Computed values

Crystal	Symmetry	System	measured	Method	Volume [Å³ per atom]
MgSbAlTe4	I-4	-	-	PBEsol	33
In4ZrTe4	P-1	+1% uniaxial strain along [001]	-	PET-OMAD-S+D3(BJ) (machine-learned potential)	28
ordered Sc3Te0.5Se0.5	Amm2	+1% biaxial strain in the (001) plane	-	PBEsol	22
RbLiHgTe2	I-4m2	-	-	HSE06	33
Nb3W4Mo	I4/mmm	I4/mmm order with 50% unlike pairs	-	PET-OMat-S (machine-learned potential)	17
ScAuAl	P-62m	-	-	HSE12s	18
omega-phase Ti	-	-	Ti (P63/mmc): volume = 17.66 Å³/atom (diffraction)	TPSS	17
CO2	Pa-3	at 2 GPa	CO2 (Pa-3) at ambient pressure: volume = 14.82 Å³/atom (150 K, diffraction)	LDA	11
RbCl2	I4/mmm	-	-	HSE06	39
Fe2CoNi5	Pmmm	-	-	PBEsol	11
ordered GaP0.375Sb0.625	P3m1	-	-	PET-OMAD-S (machine-learned potential)	25
ordered SrHf0.5Ti0.5O3	P4/mmm	at 5 GPa	-	PBEsol	13